Hf1 Li2 Pb1 Se4 [Pmm2], antimony substituting for lead, 1/4 substitution by PBE → theoretical widest gap near the Fermi level 0.632 eV, theoretical gap between filled and empty levels 0.000 eV
ordered Ca₀.₅Sr₀.₅F₂ [R3̄m], neutral fluorine vacancy (10-fold site), 24-atom supercell by PBE → theoretical widest gap near the Fermi level 5.500 eV, theoretical gap between filled and empty levels 0.454 eV
ordered AlSe₀.₅S₀.₅ [Pmn2₁] by HSE06 → theoretical widest gap near the Fermi level 2.519 eV, theoretical gap between filled and empty levels 2.519 eV
Mg1 Na2 O4 Si1 [Pc] by HSE06@PBE → theoretical widest gap near the Fermi level 5.415 eV, theoretical gap between filled and empty levels 5.415 eV
ordered Ga₀.₂₅Al₀.₇₅As [P1] by revPBE → theoretical widest gap near the Fermi level 1.487 eV, theoretical gap between filled and empty levels 1.487 eV; vs experimental value: Ga0.25Al0.75As (alloy, F-43m): band gap = 2.0 eV (300 K, indirect, Schottky barrier photoresponse)
Cl1 Na3 O1 [Pm3̄m], neutral interstitial lithium atom, 35-atom supercell by PBE → theoretical widest gap near the Fermi level 2.205 eV, theoretical gap between filled and empty levels 0.000 eV
Cd2 S2 Se1 Zn1 [Imm2], indium substituting for cadmium (next to 4 S), 25% In doping by PBE+SOC → theoretical widest gap near the Fermi level 0.485 eV, theoretical gap between filled and empty levels 0.000 eV
paraelectric antimony sulphoiodide, neutral antimony vacancy, 24-atom supercell by PBEsol+D3 → theoretical widest gap near the Fermi level 0.855 eV, theoretical gap between filled and empty levels 0.000 eV; vs experimental value: undoped SbSI (paraelectric orthorhombic Pnma): band gap = 1.89 eV (single crystal, 300 K, optical absorption spectroscopy)
Ge1 O8 Si1 Zr2 [P4̄m2] by HSE06 → theoretical widest gap near the Fermi level 6.267 eV, theoretical gap between filled and empty levels 6.267 eV
Ge3Si3N8 [R3], C substituting for N (next to 3 Si), 1 in 16 by r2SCAN (remark: doubtful) → theoretical widest gap near the Fermi level 1.644 eV
ordered Sc₂S₁.₅Se₁.₅, two-dimensional (2D) nanosheet by HSE06 → theoretical widest gap near the Fermi level 2.433 eV, theoretical gap between filled and empty levels 2.433 eV
Ge1 O6 Si2 [C2], aluminum substituting for silicon, 12.5% Al doping by PBEsol → theoretical widest gap near the Fermi level 4.460 eV, theoretical gap between filled and empty levels 0.000 eV
ordered Sn₀.₁Si₀.₉ [I4̄m2], bismuth substituting for tin, 1/5 substitution by AM05 → theoretical widest gap near the Fermi level 0.265 eV, theoretical gap between filled and empty levels 0.000 eV
Al1 Ga1 In1 P3 [P3m1], silicon substituting for gallium, 1/4 substitution by HSEsol (remark: doubtful) → theoretical widest gap near the Fermi level 1.126 eV, net spin moment of the cell 0.500 μB, largest spin moment on one atom 0.020 μB
Al2 In5 P7 [Cm], gallium substituting for aluminum (site 1 of 2), 1/6 substitution by PBEsol → theoretical widest gap near the Fermi level 0.984 eV, theoretical gap between filled and empty levels 0.984 eV
ordered Si₀.₅Ge₀.₅ [Cc], gallium substituting for silicon (next to 1 Ge and 3 Si), 1/16 substitution by PW91 → theoretical widest gap near the Fermi level 0.461 eV, theoretical gap between filled and empty levels 0.000 eV; vs experimental value: Si0.5Ge0.5 (alloy, amorphous): optical gap = 1.45 eV (film, hydrogenated a-Si,Ge:H, about 50 at.% Ge, glow discharge, Tauc plot)